First-principles data

* CsLaO2(0001) surface (space group P-3m1): r2SCAN ionization potential (semilocal DFT) 1.69 eV, electron affinity (semilocal DFT) -0.04 eV
* Mo3Ge4Si2 (space group P4/nmm): r2SCAN net magnetization 0.0 Bohr magnetons per atom
* ThO(100) surface (space group Fm-3m): r2SCAN+rVV10 work function 3.1 eV
* KI (space group Cmcm): r2SCAN+rVV10 net magnetization 0.0 Bohr magnetons per atom
* Na3ScF6 (space group R3): r2SCAN bulk modulus 49 GPa [experimental value: Na3ScF6 (P21/c): bulk modulus = 46 GPa (single crystal, high-pressure single-crystal X-ray diffraction)]
* Co5Ir3P4 (space group P-4m2): r2SCAN net magnetization 0.0 Bohr magnetons per atom
* K3VO4 (space group Pnma): r2SCAN theoretical energy gap 4.5 eV
* Ti center in an STF zeosil containing 2 Ge: PBE-D3 binding energy Eb of adsorbed H2O 41.7 kJ mol⁻¹, binding energy Eb of adsorbed CH3CN 64.3 kJ mol⁻¹, Df 4.7 Å
* Li2SiS3 (space group Cmc21): r2SCAN+rVV10 V/N 19 Å³/atom
* MgIrSn (space group P4/nmm): r2SCAN enthalpy of formation -0.3 eV/atom
* enargite Cu3AsS4: HSE06 bandgap calculated with the HSE06 hybrid functional 0.95 eV [experimental value: band gap = 1.24 eV]
* Ca2Y3Au4 (space group I4/mmm), (001) surface: r2SCAN+rVV10 γ_surf 0.5 J/m2
* N–Nb pair (3-fold coordinated N) in 2-nm-thick HfO2 on top of 1.6-nm-thick SiO2: HSE06 trap levels in a Markov noise model with charge-sheet steps common logarithm of the RTN level in µV 1.94
* AlInAs2 on Al3GaAs2Sb2 at −2% strain, anion first: PBEsol abs(ε_barrier) 1.54 %
* cubic K2SnCl6(110) surface (space group Fm-3m): r2SCAN+rVV10 γ_surf 0.2 J/m2
* Zn3In2S4 (space group P-4m2): r2SCAN+rVV10 enthalpy of formation -0.7 eV/atom